Computed values

Mg2TlRbF6 [P4/mmm] by PET-MAD-S 1.6 (machine-learned potential) => bulk modulus K 72 GPa
ordered Hg0.5Cd0.5Se [P3m1], with the lattice vectors of HgMgSe2 by r²SCAN (remark: without LO-TO splitting) => highest-frequency Γ mode without LO–TO splitting 196 cm⁻¹
ZrWSi2 [Pmc21] by PBE => density ρ 8.638 g/cm^3, avg. NN distance rNN 2.546 Å, lattice parameter a 3.987 Å, unit cell dimension b 5.005 Å, c-axis length 6.382 Å, average nearest-neighbor distance at the 7-coordinate Zr site 2.687 Å
ordered Ga0.5Al0.5N [P3m1], biaxial ε∥ = -0.75%, (11-20) plane by PBE => harmonic mean of the directional hole effective masses 0.705 mₑ, strain energy Es 1.553 meV per atom, average in-plane stress (σxx + σyy)/2 (tensile > 0) -2.901 GPa
Nb2Si4C5 [R-3m] by PET-MAD-S 1.6 (machine-learned potential) (remark: doubtful: it includes the strain energy of another functional's geometry) => heat of formation -0.11 eV/atom
MoIn6O12 [R-3] by SCAN => volume per atom 12.3 Å³ per atom
MgO [Fm-3m] by HSE06 => computed smallest valence-to-conduction band gap at the same k-point 6.203 eV; vs experiment: band gap = 7.7 eV (approximate)
MoCrN2 [Cm], biaxial ε∥ = +2.4%, (100) plane by PBEsol (remark: doubtful: the cells may differ in a second way, such as a distortion that only some of them made, so their differences needn't come from the stated change) => near-Fermi-level density of states (DOS, window half-width ≈ 0.4 eV) 0.560 states/eV per atom, strain energy Es 20.77 meV per atom
mercuric oxide [P3221] by MACE-MPA-0+D3(BJ) (machine-learned potential) (remark: without LO-TO splitting) => highest-frequency Γ mode without LO–TO splitting 553 cm⁻¹
MgCuO2 [Amm2] by PBEsol => volume per atom 10.7 Å³ per atom
bct tin [I4/mmm] by PET-OMat-S (machine-learned potential) (remark: doubtful: it relaxed to a cell whose proportions differ from the given one's by over 8%) => elastic stiffness constant C44 3.99 GPa, Poisson's ratio (Hill) 0.429; vs experiment: Sn (I41/amd): Poisson's ratio = 0.33 (293 K, annealed)
HfSSe, sheet by LDA (remark: doubtful) => electron affinity (EA) 5.25 eV
PtTe, freestanding sheet by SevenNet-0 (machine-learned potential) (remark: without LO-TO splitting) => highest-frequency Γ mode without LO–TO splitting 138 cm⁻¹
thallium tetrachlorozincate [P21] by PET-OMat-S (machine-learned potential) => heat of formation -1.28 eV/atom
Cd3SeTe2 [P3m1] by r²SCAN => volume per atom 33.0 Å³ per atom
GaIn2Sc5N8 [Cm] by PET-OMAD-S+D3(BJ) (machine-learned potential) => bulk modulus K 206 GPa
Sn4Ge3Si3 [Imm2] by PBE => lattice parameter a 4.243 Å, unit cell dimension b 4.269 Å, c-axis length 30.32 Å, density ρ 4.698 g/cm^3, avg. NN distance rNN 2.567 Å
SnHfO4 [Cmmm], ε_[001] = -1%, uniaxial by PBE0@PBE => computed bandgap energy 4.70 eV
Ni8CN [P4/mmm], spin polarisation off by PBE => near-Fermi-level density of states (DOS, window half-width ≈ 0.2 eV) 1.715 states/eV per atom, total energy relative to the FM-initialised calculation 7.19 meV per Ni atom
ordered Si0.5Ge0.25Sn0.25 [Pm], biaxial ε∥ = +4.5%, (010) plane by PET-MAD-S 1.6 (machine-learned potential) => strain energy Es 40.11 meV per atom, average in-plane stress (σxx + σyy)/2 (tensile > 0) 5.546 GPa
VCaLiO4 [Cmcm] by r²SCAN => largest single-site spin moment (m_max) 0.000 Bohr magnetons
Sn4GeS5Se5 [P3m1], ε_[11-20] = -1%, uniaxial by PBE+D3(BJ) => volume per atom 23.2 Å³ per atom
Ga [Cmce] by PBE => volume per atom 20.3 Å³ per atom; vs experiment: volume = 19.47 Å³/atom (diffraction)
ordered TiSe1.5Te0.5 [P3m1] by rev-vdW-DF2 => density ρ 5.465 g/cm^3, avg. NN distance rNN 2.608 Å, lattice parameter a 3.530 Å, c-axis length 12.96 Å, average nearest-neighbor distance at the 6-coordinate Ti site 2.632 Å
hexagonal cadmium selenide, ε_[0001] = +2%, uniaxial by PBEsol => lowest q = 0 optical phonon frequency ν_opt (minus sign if imaginary) 34.48 cm⁻¹
Ga2O3 [Pbcn], +2.4% biaxial strain in the (001) plane by HSE06@PBE => computed bandgap energy 3.59 eV; vs experiment: unstrained Ga2O3 (monoclinic beta, C2/m): band gap = 4.56 eV (ceramic, UV-vis absorption)
AlGa3Sb2As2 [Cm] by PBEsol => average nearest-neighbor distance at the 4-coordinate Sb site 2.606 Å
Ga6Al2NP7 [Pm], +1.6% biaxial strain in the (100) plane by PBE => lattice parameter a 9.283 Å, unit cell dimension b 3.879 Å, c-axis length 9.479 Å, density ρ 3.655 g/cm^3, avg. NN distance rNN 2.292 Å, minimum first-shell coordination distance d_min of P 2.350 Å
Rh2NdAs2 [P4/nmm] by SCAN (remark: doubtful: it includes the strain energy of another functional's geometry) => heat of formation -1.07 eV/atom
SnAg [Pmmn] by r²SCAN (remark: doubtful: it relaxed to a cell whose proportions differ from the given one's by over 8%) => near-Fermi-level density of states (DOS, window half-width ≈ 0.2 eV) 0.370 states/eV per atom, average band velocity magnitude at EF 10.07 10⁵ m/s
Al4Ni3TmO12 [Im-3] by PBE+U => lattice parameter a 7.161 Å
face-centered cubic gold by revPBE => computed bandgap energy 0.00 eV; vs experiment: band gap = 0 eV (a metal, no gap)